Calculated properties

Experimentally, WSSe (P3m1) has a highest zone-centre phonon of 422 cm⁻¹ (film, 1 layer, 10 K, Raman). We ran PBE+D3(BJ) on 2H-WSSe [P63mc] (-1% biaxial strain in the (0001) plane) (remark: without LO-TO splitting) and found that its top zone-centre optical mode is 420 1/cm. When HfTiRuN₃ [P3m1] is calculated with PET-OMAD-S (machine-learned potential), the elastic stiffness c44 is 159.4 GPa, the Poisson's ratio from the Hill-averaged bulk and shear moduli is 0.250, the speed of sound (longitudinal, polycrystalline) is 6.768 km s⁻¹, the polycrystalline shear wave velocity is 3.909 km s⁻¹ and the Debye temperature Θ_D from the average sound velocity is 598.6 K. Measurements on GaP (P63mc) find a band gap of 2.19 eV (nanostructure, film, 10 K, photoluminescence excitation). We ran GW (G₀W₀@PBE) on hexagonal gallium phosphide and found that its calculated minimum vertical band gap is 2.152 eV. We ran r2SCAN on In₆N₅P [P3m1] ((0001) plane strained biaxially by -0.8%) and found that its strain perpendicular to the (0001) plane is 0.601 %.